Simulation summary

Crystal & Space group & System & Functional & Remark & Result & experiment \\
\hline
MgZn3SSe3 & Pmm2 & - & PET-OMAD-S (machine-learned potential) & - & volume 22.4 Å³ per atom & - \\
CoFe3Ca2Si4 & C222, No. 21 & - & PBEsol+SOC & - & net magnetic moment 0.30 μB per atom & - \\
C16 NiZr2 & - & - & hybrid DFT (HSE06) & - & volume 18.3 Å³ per atom & volume = 18.47 Å³/atom (diffraction) \\
Ca3PBr3 & Pm-3m, No. 221 & - & TASK & - & mean electron effective mass 0.47 electron masses & - \\
NbSrO3 & I4/mcm, No. 140 & - & mBEEF & - & density of states within about 0.2 eV of the Fermi level 0.268 states/eV per atom & - \\
ZnGeO3 ilmenite & - & under biaxial strain of +2.4% in the (0001) plane & DFT (r2SCAN) & - & lowest optical phonon at the zone centre (negative if imaginary) 125.0 cm⁻¹; mean electronic relative permittivity 4.146; long-wavelength refractive index (mean over directions) 2.036; birefringence (extraordinary less ordinary index) -0.077 & - \\
Al5CoY & P4/mmm, No. 123 & same cell size and shape as ScCoAl5 & DFT-PBEsol & - & density of states within about 0.2 eV of the Fermi level 0.264 states/eV per atom & - \\
CdB2GeO6 & R-3, No. 148 & - & DFT-PBEsol & - & bulk modulus 159 GPa & - \\
In2CuAgSe4 & I-42m, No. 121 & - & PET-OMat-S (machine-learned potential) & without LO-TO splitting & highest zone-center phonon frequency 196 cm⁻¹ & - \\
AuMgP & P4/nmm, No. 129 & - & WC & - & density of states within about 0.2 eV of the Fermi level 0.111 states/eV per atom & - \\
In2Ru4Lu3Y3 & I4/mmm, No. 139 & - & SOGGA & - & computed band gap 0.00 eV & - \\
Ni2PtPd & P4/mmm & - & hybrid DFT (HSE06) & - & lowest optical phonon at the zone centre (negative if imaginary) 128.8 cm⁻¹ & - \\
Sc4GeSe2O & P2/m, No. 10 & - & DFT (r2SCAN) & - & density of states within about 0.2 eV of the Fermi level 0.408 states/eV per atom & - \\
SrSiO3 & Pm-3m & - & rev-vdW-DF2 & - & computed smallest direct gap 3.481 eV & - \\
MoWTaTi & Pm, No. 6 & - & DFT (r2SCAN) & - & formation energy -0.06 eV per atom & - \\
C6Br4O6Ru2 & C2/m, No. 12 & under 0.5 GPa pressure & rVV10 & - & volume 18.7 Å³ per atom & - \\
Cd3Pt & P4/mmm, No. 123 & - & DFT (r2SCAN) & - & volume 19.3 Å³ per atom & - \\
WRbCs2Br6 & Fm-3m, No. 225 & - & AM05 & - & computed band gap 0.00 eV & - \\
Nb3Ru & Immm & - & DFT-PBEsol & - & resistivity at 300 K 9.7 μΩ cm & - \\
Ag3AsS4 & I-42m, No. 121 & - & DFT (r2SCAN) & doubtful & hole mass (harmonic mean over directions) 0.917 m_e & - \\
NbGaO4 & F-43m, No. 216 & - & optB88-vdW & - & Poisson's ratio (Hill average) 0.424; longitudinal speed of sound in a polycrystal 6.537 km/s; transverse speed of sound in a polycrystal 2.378 km/s; elastic Debye temperature 272.1 K & - \\
Cd3MgSTe3 & R3m, No. 160 & - & TM & - & hole mass (harmonic mean over directions) 0.258 m_e & - \\
Zn6TeS4Se & Cm, No. 8 & - & DFT (r2SCAN) & - & mean electron effective mass 0.17 electron masses & - \\
LiO & Pnma & - & hybrid DFT (HSE06) & - & computed band gap 4.31 eV & LiO (P63/mmc): optical gap = 3.0 eV (powder, 295 K, UV/Vis diffuse reflectance) \\
AgAl4LaS8 & R3m, No. 160 & - & hybrid DFT (HSE06) & - & volume 20.5 Å³ per atom & - \\
Nb3Ru2Cu & P4/mmm & - & DFT-PBEsol & - & lowest optical phonon at the zone centre (negative if imaginary) 94.40 cm⁻¹ & - \\
GaInPAs & Pmm2, No. 25 & uniaxially strained by -3.6% along [001] & hybrid DFT (HSE06) & - & computed band gap 1.24 eV & - \\
AgCs2Sb & Cmcm, No. 63 & - & LAK & - & volume 44.7 Å³ per atom & - \\
FeSr2H6 & Fm-3m, No. 225 & - & DFT (r2SCAN) & - & formation energy -0.58 eV per atom & - \\
GaZnCsF6 & P312, No. 149 & - & DFT-PBEsol & - & volume 17.5 Å³ per atom & - \\
CdMg3SSeTe2 & Cm, No. 8 & under 3 GPa pressure & DFT (r2SCAN) & - & static dielectric constant 7.4 & - \\
Sn3Se4Te2 & P-3m1, No. 164 & same cell size and shape as Pt3Se4Te2 & hybrid DFT (HSE06) & - & density of states within about 0.2 eV of the Fermi level 0.224 states/eV per atom & - \\